Simulation summary

Crystal & Symmetry & System & observed & Functional & Remark & Result \\
\hline
CdNb2O6 & C2/m & -3.6% biaxial strain in the (001) plane & - & r2SCAN meta-GGA & - & median of the energy distribution of optical transitions 7.974 eV; strain-induced change in total energy 26.00 meV/atom; average in-plane stress (tensile positive) -8.305 GPa \\
Cs2F6Tc & P-3m1 & - & volume 18.66 Å³/atom (200 K, diffraction) & r2SCAN meta-GGA & - & volume 18.6 A^3/atom \\
CuNa2NiO4 & P2/m & - & - & r2SCAN meta-GGA & doubtful: two programs disagree under PBEsol & mean density of states in a window of roughly ±0.2 eV centred on EF 0.285 states/eV per atom; spin polarization near the Fermi level -3.20 %; max. atomic spin moment ms 0.902 μB \\
Ba3O9Sc4 & R-3 & - & - & DFT (PBEsol) & - & volume 14.2 A^3/atom \\
hawleyite (CdS) & - & - & - & mBEEF & - & energy relative to the P3m1 phase 0.38 meV/atom \\
BiCu2Sn & P-3m1 & P-3m1 site ordering, fraction of unlike pairs = 25% & - & r2SCAN meta-GGA & doubtful & relative energy vs. the P-3m1 ordering with 50% heteroatomic pairs -2.192 meV/atom \\
Mg2PbSe2Te & Immm & +2.25% axial strain along [001] at fixed cross-section & - & mTASK & - & average electron effective mass 0.15 m0 \\
Ca6SSe3Te2 & C2/m & - & - & HSE06 hybrid DFT & doubtful: two programs disagree under PBEsol & calculated band gap Eg 2.52 eV \\
SSe3SnTi & - & 2D sheet & - & PET-OMat-S (machine-learned potential) & - & E_form -0.71 eV atom⁻¹ \\
Pd5SeY & P4/mmm & +3% strain applied along the [001] axis & - & v2-sregTM & doubtful: the k-mesh, or the interpolation on it, may be too coarse & mean density of states in a window of roughly ±0.2 eV centred on EF 0.485 states/eV per atom \\
Y3Pd2In7 & R-3m & - & - & MACE-MPA-0 (machine-learned potential) & - & polycrystalline shear modulus in the Voigt-Reuss-Hill approximation 11.49 GPa; Young's modulus (Voigt–Reuss–Hill average) 32.52 GPa; elastic tensor component C11 97.44 GPa; elastic tensor component C12 47.70 GPa; elastic tensor component C13 45.25 GPa; elastic tensor component C33 108.0 GPa \\
S4TaW & P-6m2 & - & - & rev-vdW-DF2 & - & E_form -1.07 eV atom⁻¹ \\
Al6Ba4O12S & I-43m & - & - & MN15-L & - & calculated band gap Eg 2.81 eV \\
GeSn3 & I-42d & - & - & HSE06 hybrid DFT & - & mean density of states in a window of roughly ±0.2 eV centred on EF 0.409 states/eV per atom \\
CsLaS2 & R-3m & (11-20) in-plane biaxial strain of +1.6%, no out-of-plane cell relaxation & - & r2SCAN meta-GGA & - & strain-induced change in total energy 4.553 meV/atom; average in-plane stress (tensile positive) 1.396 GPa \\
I2La2Pb & R-3m & +0.5% (001) biaxial strain & - & PET-OMat-S+D3(BJ) (machine-learned potential) & - & volume 39.6 A^3/atom \\